[WC] Na₂MgSn (P6₃/mmc, No. 194), under uniaxial strain of +2% in the [0001] direction: min. optical phonon freq. at Γ (imag. as negative) = 54.94 cm⁻¹
[PET-OMAD-S (machine-learned potential)] GaB2N3 (Imm2), +1.6% biaxial strain in the (001) plane: volume per atom = 7.6 Å3/atom
[LDA+U] TeSnO₄ (Cmmm, No. 65): hole effective mass mh* harmonically averaged over directions = 0.612 m_0
[LDA] In₁₀SbP₃As₆ (P1, No. 1), applied [001]–[100] shear of +3%: energy difference ΔE with respect to the unstrained lattice = 2.497 meV per atom, shear stress τ = 1.034 GPa
[PBEsol] Nb₄AsP₃ (Pmm2, No. 25), under uniaxial strain of -1.5% in the [010] direction (remark: doubtful): D(E) averaged from about 0.2 eV below to about 0.2 eV above EF = 0.139 states/eV per atom
[PET-OMat-S+D3(BJ) (machine-learned potential)] Zn₂In₂S₅ (P3̄m1, No. 164): volume per atom = 19.4 Å3/atom [measured: Zn2In2S5 (R3m): volume = 22.00 Å³/atom (diffraction)]
[vdW-DF-cx] CaZnTe₂ (R3̄m, No. 166): elastic modulus C13 = 33.51 GPa, elastic modulus C33 = 86.06 GPa, elastic modulus C44 = 21.90 GPa, polycrystalline Poisson's ratio ν (Hill average) = 0.318, polycrystalline longitudinal elastic wave velocity vl = 3.841 km s⁻¹, shear sound speed (polycrystalline) = 1.983 km s⁻¹
[PBE+D3(BJ)] WVSe₄ (P6̄m2, No. 187), under uniaxial strain of -1.5% in the [11̄00] direction: avg. transverse strain εT = 0.293 %
[PBEsol] TaNbN₂ (P6̄m2, No. 187): min. optical phonon freq. at Γ (imag. as negative) = 183.4 cm⁻¹
[PBEsol] 3C-silver: volume per atom = 16.6 Å3/atom [measured: volume = 16.87 Å³/atom (diffraction)]
[PBE] Fe3Sn (Fm-3m): volume per atom = 13.6 Å3/atom [measured: Fe3Sn (P63/mmc): volume = 13.98 Å³/atom (diffraction)]
[CHGNet 0.3.0 (machine-learned potential)] ZnMn₂Se₄ (Fd3̄m, No. 227), -1% equibiaxial strain in (001): energy difference ΔE with respect to the unstrained lattice = 0.331 meV per atom, mean biaxial stress (tension positive) = -0.372 GPa
[r²SCAN+D3(BJ)] γ-gallium selenide, +1% equibiaxial strain in (0001): hole effective mass mh* harmonically averaged over directions = 0.290 m_0, energy difference ΔE with respect to the unstrained lattice = 1.767 meV per atom, mean biaxial stress (tension positive) = 1.188 GPa [measured: GaSe (phase not stated): hole mass = 0.5 m_e (density-of-states, approximate value, p-type, Hall constant)]
[PBE] InGaY₂N₄ (P4̄2m, No. 111): volume per atom = 16.0 Å3/atom
[PBE+D3(BJ)] NbWS₂Te₂ (P3m1, No. 156), under uniaxial strain of +3% in the [112̄0] direction, other dimensions fixed: D(E) averaged from about 0.2 eV below to about 0.2 eV above EF = 0.636 states/eV per atom, energy difference ΔE with respect to the unstrained lattice = 7.793 meV per atom, uniaxial stress (tension positive) = 4.112 GPa
[GW (G₀W₀@PBE)] BaPbTi₂O₆ (Pmm2, No. 25), +1.6% equibiaxial strain in (010): calculated band-gap energy = 3.75 eV
[r²SCAN] YGa₂N₃ (C2/c, No. 15): effective mass of electrons = 0.19 m_0
[PBEsol] Co₃Fe (C2/m, No. 12): mass density = 9.127 g/cm3, ⟨dNN⟩ = 2.441 Å, a = 8.170 Å, unit-cell parameter b = 2.467 Å, unit-cell edge length c = 4.264 Å, lattice angle β of the conventional cell = 100.0 deg
[PBE] HfVNbN₃ (Imm2, No. 44): calculated band-gap energy = 0.00 eV
[LDA] Nb₂SSe₂Te (P3m1, No. 156), P3m1 ordered phase, 19% dissimilar pairs (remark: doubtful: it includes the strain energy of another functional's geometry): enthalpy of formation = -0.83 eV per atom
[PBEsol] NaPdPSe₄ (I4/mcm, No. 140), -1.5% equibiaxial strain in (100): effective mass of electrons = 0.36 m_0
[PBEsol] KInSn (F4̄3m, No. 216): incompressibility = 26 GPa
[GW (G₀W₀@PBE)] sinoite (disilicon dinitride oxide): calculated lowest direct bandgap = 7.075 eV
[PET-OMat-S (machine-learned potential)] MnFePdNi₉ (P4mm, No. 99) (remark: without LO-TO splitting): ω_max(Γ) = 280 cm⁻¹